Within r2SCAN, LaCu₃O₆ (space group R-3m) is found to have a density of 5.01 g/cm³ and a cohesive energy of 4.60 eV/atom.
Within r2SCAN, NdAlBi₂ (space group I4₁22) (remark: 4f moments left out) is found to have a magnetic moment of 0.00 μB per atom.
Experimentally, ZrO2 (P21/c) has a bulk modulus of 187 GPa (single crystal, average of single-crystal elastic constants from Brillouin scattering). Within r2SCAN, zirconium dioxide (space group I4/m) is found to have a bulk modulus of 113 GPa.
Within r²SCAN+U, PtAu₂CrO₆ (space group P2) is found to have a largest atomic moment of 2.22 μB, a magnetisation of 0.21 T, a size of the spin polarisation at Fermi level of 60 % and a lead of parallel spins over the best other order of 4 meV per magnetic atom.